Calculated properties

- BaCa2LaAu in P4/mmm: HSE06 (remark: doubtful: it includes the strain energy of another functional's geometry) E_f -0.28 eV/atom
- SrLa2Au in P4mm, No. 99: SG4 lowest zone-center optical phonon frequency (negative if imaginary) 53.08 cm^-1
- TiSn3S6Te2 in P3m1, No. 156: LDA N(E) within ~0.4 eV of EF 0.298 states/eV per atom
- AsOF in Pna2_1, No. 33, +3% uniaxial strain along [001]: r2SCAN+D3(BJ) E_strain 1.010 meV per atom, uniaxial stress (tension positive) 0.640 GPa
- ScPtAg2 in P4/mmm, No. 123, at 10 GPa: PET-OMat-S (machine-learned potential) V/N 16.6 Å³/atom
- LiTiPtGa in F-43m, No. 216: MS2 theoretical minimum direct energy gap 1.636 eV
- CdNbAu2 in P4/mmm, No. 123: BEEF-vdW Debye characteristic temperature from elastic data 209.8 K
- TiRuC in Pmn2_1, No. 31: PBEsol N(E) within ~0.2 eV of EF 0.542 states/eV per atom, Drude plasma energy ħω_p averaged over directions 2.679 eV, mean ρ0 × λ over crystal directions 19.17 10⁻¹⁶ Ω m²
- Ba2SeS5 in C2, No. 5: PBEsol theoretical E_gap 0.71 eV
- Zr2RuSi2 in Immm: r2SCAN E_f -0.96 eV/atom
- BaLa2O4 in Fd-3m, No. 227: PBEsol direction-averaged optical dielectric constant 4.040, long-wavelength refractive index n∞ averaged over polarisation directions 2.010, linear birefringence (e-ray index minus o-ray index) 0.000
- In2Al5Sb4As3 in R3m, No. 160: PBEsol theoretical E_gap 0.29 eV
- TlMgAlCl6 in P312, No. 149: PBEsol bulk modulus B 23 GPa
- delta-Pd2Al3, +1% biaxial strain in the (11-20) plane: r2SCAN (remark: without LO-TO splitting) highest Γ-point phonon frequency 325 cm^-1
- Sc3Ru2Cu in P4/mmm, No. 123: TPSS (remark: doubtful: it includes the strain energy of another functional's geometry) E_f -0.48 eV/atom
- BaSBr in Immm, No. 71: MS2 (remark: doubtful: it includes the strain energy of another functional's geometry) E_f -2.02 eV/atom
- W3N in P6_322, No. 182: HSEsol lowest zone-center optical phonon frequency (negative if imaginary) 112.9 cm^-1
- Ga3AlSbAs3 in Pm, No. 6: MS-PBEl V/N 24.6 Å³/atom
- Al6BAs7 in R3m, No. 160: PET-OMat-S (machine-learned potential) (remark: without LO-TO splitting) highest Γ-point phonon frequency 612 cm^-1
- ScIn2AlN4 in R-3m, No. 166, +2.4% biaxial strain in the (0001) plane: PET-OMat-S (machine-learned potential) E_strain 16.54 meV per atom, average in-plane stress (σxx + σyy)/2 (tensile > 0) 9.266 GPa
- SrPt3P in I4mm, No. 107, on the lattice of CaPt3P: HSE06 N(E) within ~0.2 eV of EF 0.534 states/eV per atom
- ScLiSe2 in R3m: HISS theoretical E_gap 2.65 eV
- LiRhS2 in P-3m1, No. 164: PBEsol+DMFT maximum PM-phase persistent d-shell moment 0.014 Bohr magnetons, largest instantaneous d-shell moment m_inst 1.161 Bohr magnetons
- NaBeAs in P4/nmm, No. 129: mBEEF E_f -0.49 eV/atom
- MgGa2SeSTe2 in P1, No. 1: PBEsol directionally averaged hole effective mass (harmonic mean) 0.287 m_0, shear modulus (VRH average) 17.75 GPa, Hill-averaged Young's modulus 45.34 GPa, Poisson's ratio νH in the Hill approximation 0.277, vL (polycrystal) 3.541 km s⁻¹
- Rh3Si in P4/mmm, No. 123: MACE-MPA-0 (machine-learned potential) E_f -0.40 eV/atom
- CdGa4P4Se in R3m, No. 160, +3.6% shear strain between [1-100] and [11-20]: HISS+SOC theoretical minimum direct energy gap 2.357 eV
- GeSi2 in P3m1, No. 156, -1.2% uniaxial strain along [0001]: HSE06 theoretical E_gap 1.01 eV
- CsCl-type PdLi in Pm-3m, No. 221: LDA V/N 12.1 Å³/atom; vs measured: volume 13.19 Å³/atom (diffraction)
- BaPtSnSi2 in I4mm: PBEsol E_f -0.67 eV/atom
- Re9C2N in P-62m, No. 189: r2SCAN V/N 12.3 Å³/atom
- Al2BPAs2 in P3m1, No. 156, at 6 GPa: PBEsol V/N 17.9 Å³/atom